First-principles data

Q: What does DD-RSH-CAM give for Ga2Al3Sb5 (Cm)?
A: The calculated band gap is 1.32 eV.

Q: What does PBEsol give for Rb4HClBr2 (P2/m) (-3% uniaxial strain along [001], other dimensions held)?
A: The lowest optical phonon at the zone centre (negative if imaginary) is 32.37 cm⁻¹.

Q: What does r2SCAN give for GaInAsSb (P3m1) (-0.75% biaxial strain in the (11-20) plane)?
A: The energy relative to the unstrained cell is 0.997 meV/atom and the mean in-plane stress, positive in tension is -0.806 GPa.

Task: estimate the HSEsol+SOC result for In3AlN2P2 (Cm).
Answer: calculated band gap 0.26 eV

Task: estimate the PBEsol result for triclinic Na4H4TeS3 (P1) (remark: doubtful).
Answer: mean electronic relative permittivity 5.609 and long-wavelength refractive index (mean over directions) 2.368

Q: What does LDA give for NiCuIn4 (P4/mmm) (remark: doubtful: it includes the strain energy of another functional's geometry)?
A: The formation energy is -0.11 eV per atom.

Q: What does PBEsol give for triclinic HgGa2SeTe3 (P1)?
A: The formation energy is -0.32 eV per atom.

Task: estimate the r2SCAN result for orthorhombic La2Ag4ZnIn3 (Amm2) (sheared by +2.25% between the [100] and [010] axes).
Answer: lowest optical phonon at the zone centre (negative if imaginary) 22.26 cm⁻¹

Q: What does PET-OMat-S+D3(BJ) (machine-learned potential) give for stannite Cu2CdGeSe4 (I-42m) (-0.8% uniaxial strain along [100])?
A: The energy relative to the unstrained cell is 0.130 meV/atom and the uniaxial stress, positive in tension is -0.241 GPa.

Q: What does PBEsol give for SrZrF6 (Cmme) (on the lattice of BaZrF6)?
A: The lowest optical phonon at the zone centre (negative if imaginary) is 67.50 cm⁻¹, the mean electronic relative permittivity is 2.472 and the long-wavelength refractive index (mean over directions) is 1.572.

Task: estimate the PET-MAD-S 1.6 (machine-learned potential) result for monoclinic PbZn3Hg2S5Se (Cm).
Answer: lowest optical phonon at the zone centre (negative if imaginary) 12.87 cm⁻¹

Q: What does HSE06 give for Hf2Ge (I4/mcm) (-0.5% uniaxial strain along [110])?
A: The calculated band gap is 0.00 eV.
When unstrained Hf2Ge (I4/mcm) is measured, the band gap is 0 eV (metallic, no gap).